Simulation summary

NaBr (Fm-3m), on the lattice of AgBr by r2SCAN meta-GGA => elastic constant C44 11.44 GPa, Hill-averaged Poisson ratio 0.279, longitudinal wave velocity of the polycrystalline aggregate 3.961 km/s, S-wave velocity of the polycrystalline material 2.192 km/s, Debye temperature derived from elastic moduli 250.9 K; vs measured: unstrained NaBr (Fm-3m): transverse speed of sound 1.89 km/s (at 298 K), Debye temperature 224 K (calorimetric, from low-temperature T^3 dependence); unstrained NaBr (NaCl structure, Fm-3m): longitudinal speed of sound 3.33 km/s (polycrystal, derived from elastic constants and density, VRH average); unstrained NaBr (rock salt, Fm-3m): Poisson's ratio 0.254 (300 K, Hill average of single-crystal elastic constants, ultrasonic pulse); unstrained NaBr (rock-salt, Fm-3m): C44 9.7 GPa (single crystal, 293 K)
rock-salt TiN (Fm-3m) by DFT-LDA => elastic constant C44 178.9 GPa; vs measured: C44 163 GPa (cubic)